{"compound": "AlB2Sb3", "space_group": "P3m1, #156", "method": "rVV10", "volume [Å³/atom]": 20.7}
{"compound": "ZnMg3Cd4Te8", "space_group": "I-4m2, #119", "system": "at 0.5 GPa", "method": "PBEsol", "computed band gap [eV]": 1.22}
{"compound": "ReTaSe4", "space_group": "P-6m2, #187", "method": "PBE+D3(BJ)", "density of states within about 0.2 eV of the Fermi level [states/eV per atom]": 0.760}
{"compound": "SnCrAg4O6", "space_group": "P6322, #182", "method": "PBE+U", "formation energy [eV/atom]": -1.21}
{"compound": "MoWGeSi3", "space_group": "Amm2, #38", "system": "-2.25% uniaxial strain along [010]", "method": "PBE", "volume [Å³/atom]": 13.8}
{"compound": "Co6Fe3GeSi2", "space_group": "P-3m1, #164", "method": "MACE-MPA-0 (machine-learned potential)", "volume [Å³/atom]": 11.3}
{"compound": "In2SbBi", "space_group": "P4mm, #99", "system": "at 3 GPa", "method": "LAK", "remark": "doubtful", "density of states at the Fermi level [states/eV per atom]": 0.289, "mean Fermi velocity [10⁵ m/s]": 7.555}
{"compound": "Mo2NbSn2S10", "space_group": "P-3m1, #164", "method": "rVV10", "lattice constant a [Å]": 3.508, "lattice constant c [Å]": 29.26, "density [g/cm³]": 4.489, "mean distance to the nearest neighbour [Å]": 2.525}
{"compound": "Ga2MnLa", "space_group": "P4/mmm, #123", "system": "+2.4% biaxial strain in the (001) plane, other dimensions held", "method": "MACE-MPA-0 (machine-learned potential)", "energy relative to the unstrained cell [meV/atom]": 9.532, "mean in-plane stress, positive in tension [GPa]": 2.962}
{"compound": "SnGeSi6", "space_group": "P-42m, #111", "system": "+1.5% uniaxial strain along [110]", "method": "PET-OMat-S (machine-learned potential)", "lowest optical phonon at the zone centre (negative if imaginary) [cm⁻¹]": 82.45}
{"compound": "21R-SiC", "method": "PBE", "volume [Å³/atom]": 10.7, "measured": "SiC (P3m1): volume 10.33 Å³/atom (diffraction)"}
{"compound": "Mg2InAlO5", "space_group": "P63/mmc", "method": "r2SCAN", "computed smallest direct gap [eV]": 3.316}
{"compound": "HgCdC2S6", "space_group": "R-3, #148", "method": "PBE", "remark": "doubtful: the gap is so narrow that the bands may be inverted", "hole mass (harmonic mean over directions) [m_e]": 0.960}
{"compound": "γ-CuTi-type AgTi", "system": "+1.5% biaxial strain in the (001) plane", "method": "PBE", "strain normal to the (001) plane [%]": -1.680}
{"compound": "OsFe2Pt", "space_group": "P4/mmm", "method": "r2SCAN", "net magnetic moment [μB/atom]": 0.00}
{"compound": "ScGa2Al2N5", "space_group": "P1", "method": "PBE", "hole mass (harmonic mean over directions) [m_e]": 0.571, "energy relative to the C2/m order [meV/atom]": 11.26}
{"compound": "VSe2", "system": "two-dimensional (2D) nanosheet, +1% biaxial strain in its plane", "method": "HSE06", "remark": "not the ground state", "largest spin moment on one atom [μB]": 1.278}
{"compound": "NbVO4", "space_group": "P-4m2, #115", "method": "PBEsol", "volume [Å³/atom]": 9.8}
{"compound": "SnZrMg4O8", "space_group": "P2/m, #10", "system": "+4.5% biaxial strain in the (001) plane, other dimensions held", "method": "PBEsol", "energy relative to the unstrained cell [meV/atom]": 41.15, "mean in-plane stress, positive in tension [GPa]": 11.84}
{"compound": "V2W2S5Te3", "space_group": "Cm, #8", "system": "-1.2% biaxial strain in the (100) plane", "method": "r²SCAN+D3(BJ)", "volume [Å³/atom]": 19.9}
{"compound": "PdCo", "space_group": "R-3m, #166", "system": "+0.75% biaxial strain in the (10-10) plane", "method": "MACE-MPA-0 (machine-learned potential)", "energy relative to the unstrained cell [meV/atom]": 1.467, "mean in-plane stress, positive in tension [GPa]": 2.293}
{"compound": "Sn2VSrSi2", "space_group": "Amm2, #38", "system": "on the lattice of SrTiSn2Si2", "method": "PBEsol", "density of states within about 0.2 eV of the Fermi level [states/eV per atom]": 0.589, "spin polarisation near the Fermi level [%]": 37.53, "largest spin moment on one atom [μB]": 2.163}
{"compound": "SnPb4S3Te2", "space_group": "I4mm, #107", "system": "+1% uniaxial strain along [110]", "method": "LDA", "lattice constant a [Å]": 4.322, "lattice constant c [Å]": 30.13, "density [g/cm³]": 7.663, "mean distance to the nearest neighbour [Å]": 2.886, "shortest distance from Pb to its first shell of neighbours [Å]": 2.831, "longest distance from Pb to its first shell of neighbours [Å]": 3.357}
{"compound": "HfNiGe2Si2", "space_group": "F222", "method": "PBE", "volume [Å³/atom]": 15.7}
{"compound": "SnSi3Ge4", "space_group": "Pmm2, #25", "method": "PBE", "computed band gap [eV]": 0.21}
{"compound": "W2MoO9", "space_group": "Cmmm", "method": "PBEsol", "volume [Å³/atom]": 15.0}
{"compound": "PtSnSe4", "space_group": "P2/m, #10", "system": "on the lattice of TiPtSe4", "method": "PBE+D3(BJ)", "mean distance to the nearest neighbour [Å]": 2.521, "mean distance from the Sn site to its 6 nearest neighbours [Å]": 2.637}
{"compound": "ZrS2", "system": "two-dimensional (2D) nanosheet, +2.4% uniaxial strain in its plane, at right angles to a shortest lattice vector", "method": "LDA", "lowest optical phonon at the zone centre (negative if imaginary) [cm⁻¹]": 153.8}
{"compound": "Ta2LiKSe6", "space_group": "R3, #146", "method": "PBEsol", "volume [Å³/atom]": 23.6}
{"compound": "Mo2W", "space_group": "P-3m1, #164", "system": "-1.2% uniaxial strain along [0001]", "method": "EAM (force field)", "lowest optical phonon at the zone centre (negative if imaginary) [cm⁻¹]": 156.6}
{"compound": "MnMgBr4", "system": "two-dimensional (2D) nanosheet", "method": "HSE03", "largest spin moment on one atom [μB]": 4.529}
{"compound": "HfRuTi2O8", "space_group": "P2", "system": "on the lattice of HfZrTi2O8", "method": "PBE", "remark": "doubtful", "density of states within about 0.4 eV of the Fermi level [states/eV per atom]": 0.285}